{"compound": "Ba₂Ti₁₃O₂₂", "space_group": "Cmce, no. 64", "method": "r²SCAN", "lattice constant a [Å]": 11.64, "lattice constant b [Å]": 9.982, "lattice constant c [Å]": 14.09, "density [g/cm³]": 5.067, "mean distance to the nearest neighbour [Å]": 2.038, "lab value": "a = 11.671, b = 10.061, c = 14.12 Å (diffraction, on the paper's own axes)"}
{"compound": "β-acetonitrile (C₂H₃N)", "system": "external pressure of 2 GPa", "method": "r2SCAN+D4", "computed band gap [eV]": 6.44}
{"compound": "YbAu₃B₂", "space_group": "P6/mmm, no. 191", "method": "SG4", "volume [Å³/atom]": 15.0}
{"compound": "Ag₂HgSiSeTe₃", "space_group": "P1, no. 1", "method": "r²SCAN", "mean electron effective mass [m_e]": 0.21}